DFT results

We ran SevenNet-0 (machine-learned potential) on Sc6Sn2N [P-3m1] and found that its c44 is 13.02 GPa, its polycrystalline Poisson's ratio ν (Hill average) is 0.399, its polycrystalline longitudinal sound velocity is 4.669 km s⁻¹, its transverse elastic wave velocity in the polycrystal is 1.912 km s⁻¹ and its θD from elastic constants is 237.3 K.

When trigonal Nb4Al3Mo2 [P-3m1, #164] is calculated with MACE-MPA-0 (machine-learned potential), the c44 is 52.80 GPa, the polycrystalline Poisson's ratio ν (Hill average) is 0.399, the polycrystalline longitudinal sound velocity is 5.878 km s⁻¹, the transverse elastic wave velocity in the polycrystal is 2.412 km s⁻¹ and the θD from elastic constants is 320.1 K.

When tetragonal SrRu2SiP [I4mm, #107] is calculated with PET-OMat-S (machine-learned potential), the c44 is 60.99 GPa, the polycrystalline Poisson's ratio ν (Hill average) is 0.174, the polycrystalline longitudinal sound velocity is 5.130 km s⁻¹, the transverse elastic wave velocity in the polycrystal is 3.223 km s⁻¹ and the θD from elastic constants is 401.4 K.

When rhombohedral ordered Hg0.4Zn0.6S0.2Se0.8 [R3m, #160] is calculated with Stillinger-Weber (force field), the c44 is 22.15 GPa, the polycrystalline Poisson's ratio ν (Hill average) is 0.322, the polycrystalline longitudinal sound velocity is 3.914 km s⁻¹, the transverse elastic wave velocity in the polycrystal is 2.004 km s⁻¹ and the θD from elastic constants is 230.9 K.

We ran PET-MAD-S 1.6 (machine-learned potential) on trigonal ordered ZnS0.5Se0.25Te0.25 [P3m1, #156] and found that its c44 is 25.29 GPa, its polycrystalline Poisson's ratio ν (Hill average) is 0.295, its polycrystalline longitudinal sound velocity is 4.572 km s⁻¹, its transverse elastic wave velocity in the polycrystal is 2.467 km s⁻¹ and its θD from elastic constants is 290.3 K.

When rhombohedral Ir2CuAl4 [R-3m, #166] is calculated with SevenNet-0 (machine-learned potential), the c44 is 20.73 GPa, the polycrystalline Poisson's ratio ν (Hill average) is 0.429, the polycrystalline longitudinal sound velocity is 4.900 km s⁻¹, the transverse elastic wave velocity in the polycrystal is 1.726 km s⁻¹ and the θD from elastic constants is 235.8 K.

We ran PET-MAD-S 1.6 (machine-learned potential) on rhombohedral Zr2BiAs [R-3m, #166] and found that its c44 is 60.88 GPa, its polycrystalline Poisson's ratio ν (Hill average) is 0.299, its polycrystalline longitudinal sound velocity is 4.266 km s⁻¹, its transverse elastic wave velocity in the polycrystal is 2.285 km s⁻¹ and its θD from elastic constants is 266.1 K.

We ran DFT (PBEsol) on cubic RuCuP [F-43m, #216] (on the lattice of RuPtP) and found that its c44 is 56.31 GPa, its polycrystalline Poisson's ratio ν (Hill average) is 0.338, its polycrystalline longitudinal sound velocity is 5.368 km s⁻¹, its transverse elastic wave velocity in the polycrystal is 2.655 km s⁻¹ and its θD from elastic constants is 365.6 K.

We ran HSE06 hybrid DFT on tetragonal MnWB [P4/mbm, #127] (on the lattice of MoWB) (remark: doubtful) and found that its c44 is 96.58 GPa, its polycrystalline Poisson's ratio ν (Hill average) is 0.174, its polycrystalline longitudinal sound velocity is 5.612 km s⁻¹, its transverse elastic wave velocity in the polycrystal is 3.527 km s⁻¹ and its θD from elastic constants is 503.9 K.

When rhombohedral LuScO3 [R3c, #161] is calculated with HSE06 hybrid DFT, the c44 is 86.29 GPa, the polycrystalline Poisson's ratio ν (Hill average) is 0.287, the polycrystalline longitudinal sound velocity is 6.302 km s⁻¹, the transverse elastic wave velocity in the polycrystal is 3.445 km s⁻¹ and the θD from elastic constants is 492.1 K.

We ran SevenNet-l3i5 (machine-learned potential) on rhombohedral Rh3Pd2 [R-3m, #166] and found that its c44 is 57.95 GPa, its polycrystalline Poisson's ratio ν (Hill average) is 0.343, its polycrystalline longitudinal sound velocity is 5.063 km s⁻¹, its transverse elastic wave velocity in the polycrystal is 2.473 km s⁻¹ and its θD from elastic constants is 337.1 K. As measured, Pd0.4Rh0.6 (alloy, Fm-3m) has a Debye temperature of 397.5 K (calorimetric, Heat capacity at 1.4-4.2 K).

When rhombohedral CuVF6 [R-3, #148] is calculated with PET-MAD-S 1.6+D3(BJ) (machine-learned potential), the c44 is 16.14 GPa, the polycrystalline Poisson's ratio ν (Hill average) is 0.306, the polycrystalline longitudinal sound velocity is 3.862 km s⁻¹, the transverse elastic wave velocity in the polycrystal is 2.042 km s⁻¹ and the θD from elastic constants is 300.4 K.

When tetragonal KBe4As3 [P4/mmm, #123] is calculated with CHGNet 0.3.0 (machine-learned potential), the c44 is 10.90 GPa, the polycrystalline Poisson's ratio ν (Hill average) is 0.358, the polycrystalline longitudinal sound velocity is 3.768 km s⁻¹, the transverse elastic wave velocity in the polycrystal is 1.772 km s⁻¹ and the θD from elastic constants is 229.9 K.

We ran BEEF-vdW on cubic Pb2AlNbO6 [Fm-3m, #225] and found that its c44 is 108.0 GPa, its polycrystalline Poisson's ratio ν (Hill average) is 0.278, its polycrystalline longitudinal sound velocity is 5.805 km s⁻¹, its transverse elastic wave velocity in the polycrystal is 3.219 km s⁻¹ and its θD from elastic constants is 460.2 K.

We ran MACE-MPA-0 (machine-learned potential) on TiVNbN3 [P3m1] and found that its c44 is 179.5 GPa, its polycrystalline Poisson's ratio ν (Hill average) is 0.296, its polycrystalline longitudinal sound velocity is 7.991 km s⁻¹, its transverse elastic wave velocity in the polycrystal is 4.298 km s⁻¹ and its θD from elastic constants is 671.0 K.

We ran PET-OMat-S (machine-learned potential) on trigonal Ru3Al2Co7 [P3m1, #156] and found that its c44 is 101.0 GPa, its polycrystalline Poisson's ratio ν (Hill average) is 0.262, its polycrystalline longitudinal sound velocity is 6.102 km s⁻¹, its transverse elastic wave velocity in the polycrystal is 3.467 km s⁻¹ and its θD from elastic constants is 499.5 K.